First-principles data

Sr3In2O6 in I4/mmm, tetragonal, biaxially strained by -1.5% in the (001) plane / DFT-PBEsol / directionally averaged hole effective mass (harmonic mean) 0.892 m0 / strain energy 5.593 meV per atom / half-trace of the in-plane stress tensor (compression negative) -3.711 GPa
NiTlSe in C2/m, monoclinic / vdW-DF-cx / density of states within about 0.2 eV of the Fermi energy 0.319 states/eV per atom
CrPt4 in I4/m, tetragonal / DFT-PBEsol (remark: not the ground state) / calculated density 19.25 g/cm3 / avg. NN distance rNN 2.696 Å / a-axis length 6.115 Å / unit cell dimension c 3.839 Å / ⟨dNN⟩ (Pt site, 12-fold coordination) 2.731 Å
Fe4Co2SiGe in P-4m2, +6.75% shear strain between [001] and [100] / optPBE-vdW / density of states within about 0.2 eV of the Fermi energy 0.423 states/eV per atom / spin polarization near the Fermi level 44.07 % / max. atomic spin moment ms 2.641 Bohr magnetons
CaAuGe2 in Cmcm, orthorhombic, fixed SrAuGe2 cell / TASK / density of states within about 0.2 eV of the Fermi energy 0.323 states/eV per atom
PbGe3C2 in P3m1, trigonal / DFT-PBEsol / ΔHf 0.81 eV/atom
HfZr2TiN4 in C2, monoclinic / DFT-HSE06 / density of states within about 0.4 eV of the Fermi energy 0.296 states/eV per atom
Y6WS12 in R-3, -0.8% biaxial strain in the (0001) plane / DFT-HSE06 / V/N 22.9 A^3/atom
Al2GeSe in I-42d, tetragonal, biaxially strained by -0.8% in the (001) plane / optB88-vdW / calculated band gap 1.28 eV
wolframite-type nickel molybdate in P2/c, monoclinic, uniaxial strain ∥ [010]: +1.6%, transverse dimensions constant / DFT-r2SCAN / max. atomic spin moment ms 1.648 Bohr magnetons / strain energy 1.820 meV per atom / axial stress under uniaxial loading (tensile positive) 3.854 GPa; vs measured: unstrained NiMoO4 (C2/m): ordered moment 1.45 μB (for Ni, 1.5 K, neutron powder diffraction)
Ga4SbAs3 in Cm, monoclinic, ε_[001] = +3%, uniaxial / DFT-HSE06 / calculated band gap 0.29 eV; vs measured: GaAs0.75Sb0.25 (alloy, F-43m): band gap 1.08 eV (film, 300 K, photoemission)
Ta2MoSi2C5 in P3m1, P3m1 order with 36% unlike pairs / rMS-RPBEl / density of states within about 0.4 eV of the Fermi energy 0.397 states/eV per atom